Computed values

With DFT (r2SCAN), we obtain for a (102) slab of BeCd₃S₄ (I4̄2m) (top layer S, then Cd₃BeS₂) a surface energy of 0.48 J/m².
Calculations on the (011) surface of Li3NbO4 (P2/c) (ending in Li2O over O, from the bulk band edges) with hybrid DFT (HSE06) yield an ionization potential of 7.39 eV.
With r²SCAN+rVV10, we obtain for a (100) slab of Cd₂MgSe₂S (Cmc2₁) (top layer CdSe, then MgS) an outer atoms move out from slab middle (Se) of 0.19 Å and an outer atoms move out from slab middle (Cd) of -0.50 Å.
With r²SCAN+rVV10, we obtain for a (201) slab of stibnite (diantimony trisulfide) (top layer half a plane of S, then S (out of SbS), Sb (out of SbS), Sb and S, from the bulk band edges) an electron affinity of 4.43 eV.
With DFT (r2SCAN), we obtain for the (20-1) surface of NiPt (C2/m) (ending in Ni over Pt) a tensile surface stress averaged over directions of 0.1 N/m.
Calculations on beta-calcium orthosilicate (P2₁/c) with DFT (r2SCAN) yield a volume of 12.3 Å³ per atom. In experiments on it, the volume is 12.32 Å³/atom (diffraction).
Calculations on the (10-1) surface of Ca2ZrTiGe2O10 (P-1) (ending in Ca over O, from the bulk band edges) with hybrid DFT (HSE06) yield an electron affinity of 2.38 eV.
With r²SCAN with HSE06 band edges, we obtain for an O vacancy defect (VO) in Ti₃O₃N₂ (Cm) (lattice site 2a (0.91 0 0.56), host decomposition products as atomic reservoirs) (remark: further charges may be stable) a formation energy with Fermi level in mid gap of 0.39 eV.
Calculations on the (101) surface of CaCl2 (P42/mnm) (ending in Cl over Ca, from the bulk band edges) with hybrid DFT (HSE06) yield an electron affinity of 1.45 eV.
Calculations on the (110) surface of tetragonal SrSnO3 (I4/mcm) (ending in Sr2O2 over O and, on the other side, ending in O over Sn2O2) with DFT (r2SCAN) yield a mean surface energy of 1.31 J/m², a filled surface states above valence top of 0.33 eV, an empty surface states below conduction bottom of 1.14 eV and a mean tensile surface stress averaged over directions of 1.9 N/m.
With r²SCAN with HSE06 band edges, we obtain for Si on Al's site in wurtzite AlAs (P63mc) a unpaired electrons (charge +1) of 0.00, a unpaired electrons (charge 0) of 1 and a unpaired electrons (charge -1) of 0.00.
Calculations on an O atom occupying a P lattice site (OP) in CuPt-ordered In₀.₅Ga₀.₅P (R3m) (3a site (0, 0, 0.62), most favorable growth conditions for the defect) with r²SCAN with HSE06 band edges yield a formation energy with Fermi level in mid gap of 1.08 eV.